We ran LDA on L10 NiCu (P4/mmm) and found that its minimum optical phonon frequency ω_min at the Γ point (imaginary modes negative) is 202.0 cm⁻¹.
We ran r²SCAN on Lu2O3 (R-3c) and found that its me* is 0.41 m0.
When wurtzite MgO (P6_3mc) is calculated with PBEsol, the me* is 0.34 m0.
When Co2Ge (P63/mmc) (at 16 GPa) is calculated with LAK, the theoretical band gap is 0.00 eV. In the lab, Co2Ge (hexagonal, P63/mmc) at ambient pressure shows a band gap of 0 eV (metallic, no gap).
When CaCo2P2 (I4/mmm) (with the lattice vectors of LaCo2P2) is calculated with PBE, the magnetic moment is 0.16 μ_B/atom.
We ran PBEsol on MnGa2SiO6 (P-6m2) and found that its atomic volume is 10.5 Å3/atom.
We ran PBEsol+U on Cs4HgNi3F12 (R-3m) and found that its largest atomic spin magnetic moment is 1.814 μ_B.
We ran PBEsol on Sr2BN2Cl (R-3m) (with the lattice vectors of Sr2BN2Br) and found that its ε(0) is 9.1.
When Si6C5Ge (P3m1) is calculated with LDA, the electronic DOS in a window of about ±0.4 eV centered on the Fermi energy is 0.143 states/eV per atom.
We ran PET-OMAD-S (machine-learned potential) on Ti5V2C2N5 (R3m) (+3% (0001) biaxial strain, out-of-plane dimension fixed) and found that its elastic strain energy is 31.63 meV/atom and its average in-plane normal stress (+ tensile, − compressive) is 16.96 GPa.
When ordered Rb0.5Na0.5HO (Pm) (-3% [001] uniaxial strain, lateral dimensions fixed) is calculated with GW (G0W0 from PBE), the theoretical smallest direct gap is 5.273 eV.
We ran vdW-DF-cx on ZnSnO2 (P4mm) and found that its atomic volume is 16.4 Å3/atom.
We ran r2SCAN+D3(BJ) on W2MoS6 (P3m1) ((0001) biaxial strain, ε = -1.5%) and found that its cell parameter a is 3.122 Å, its unit cell dimension c is 18.69 Å, its D_calc is 6.903 g/cc, its mean nearest-neighbour distance is 2.393 Å, its minimum distance from S to its nearest neighbors is 2.389 Å and its d_max from S to its first coordination shell is 2.395 Å.
When MnHg2Pb2 (Fmmm) is calculated with vdW-DF-C09, the electronic DOS in a window of about ±0.2 eV centered on the Fermi energy is 0.578 states/eV per atom, the spin polarization near the Fermi level is -15.08 % and the largest atomic spin magnetic moment is 2.891 μ_B.
When PdNiAg2Sn4 (P-3m1) is calculated with PBEsol, the D_calc is 8.818 g/cc, the mean nearest-neighbour distance is 2.660 Å, the cell parameter a is 4.125 Å, the unit cell dimension c is 10.93 Å and the Ag-site bond length averaged over the 8 nearest neighbours is 2.812 Å.
We ran PET-OMat-S (machine-learned potential) on CoCu (Imma) and found that its formation energy is 0.16 eV/atom.
When ScAlN2 (C2/m) (-3% uniaxial strain along [001], other dimensions held) is calculated with PET-OMat-S (machine-learned potential), the elastic strain energy is 12.08 meV/atom and the uniaxial stress (tension positive) is -13.14 GPa.
When TiSi (Cmmm) (-3.6% uniaxial strain along [001]) is calculated with PBE, the atomic volume is 14.6 Å3/atom.
We ran PBE+U on KAlV3O8 (Cm) and found that its cell parameter a is 12.40 Å, its b-axis length is 3.875 Å, its unit cell dimension c is 6.344 Å and its β (conventional cell) is 107.7 degrees.
When an atomically thin sheet of CrOBr is calculated with r²SCAN, the largest atomic spin magnetic moment is 2.453 μ_B.
We ran PBEsol on Hf2ZrWC4 (C2/m) ((100) biaxial strain, ε = -1.5%) and found that its electronic DOS in a window of about ±0.2 eV centered on the Fermi energy is 0.287 states/eV per atom, its elastic strain energy is 9.855 meV/atom and its average in-plane normal stress (+ tensile, − compressive) is -9.016 GPa.
When ZrNb7N8 (Pmmm) is calculated with BLYP (remark: doubtful: it includes the strain energy of another functional's geometry), the formation energy is -0.94 eV/atom.
When TiTa2NbO8 (Imm2) is calculated with r²SCAN, the electronic DOS in a window of about ±0.4 eV centered on the Fermi energy is 0.374 states/eV per atom, the spin polarization near the Fermi level is 35.27 % and the largest atomic spin magnetic moment is 0.538 μ_B.
When beta-Si3N4 (pressure: 20 GPa) is calculated with PBEsol, the atomic volume is 9.7 Å3/atom. Experiment gives Si3N4 (P63/m) at ambient pressure a volume of 10.39 Å³/atom (200 K, diffraction).
When B2 NbRu is calculated with RPBE (remark: without LO-TO splitting), the highest optical phonon frequency at Γ is 118 cm⁻¹.
When an atomically thin sheet of ordered WSe1.5S0.5 (biaxial in-plane strain ε = +0.5%) is calculated with r2SCAN+rVV10 (remark: doubtful), the valence band maximum below the vacuum level is 5.66 eV.
When KMgSb (P4/nmm) is calculated with r²SCAN, the C33 is 38.42 GPa, the C44 is 11.83 GPa, the Poisson's ratio (Voigt–Reuss–Hill average) is 0.238, the polycrystalline longitudinal sound velocity is 3.819 km/s, the polycrystalline transverse sound velocity is 2.240 km/s and the Debye temperature derived from elastic moduli is 233.0 K.
When NbMo2 (I4/mmm) is calculated with PBE (remark: without LO-TO splitting), the highest optical phonon frequency at Γ is 256 cm⁻¹.
When Cd3Bi2S2Cl8 (C2/m) is calculated with r2SCAN+rVV10, the atomic volume is 25.9 Å3/atom.
When NbMnCoAl (F-43m) ((001) biaxial strain, ε = -0.5%) is calculated with MACE-MPA-0 (machine-learned potential), the elastic strain energy is 0.584 meV/atom and the average in-plane normal stress (+ tensile, − compressive) is -1.411 GPa.
We ran WC on an atomically thin sheet of ZrS2 and found that its valence band maximum below the vacuum level is 6.38 eV.
We ran PBE on LaBrCl2 (Pm) (+3% uniaxial strain along [100]) and found that its atomic volume is 29.4 Å3/atom.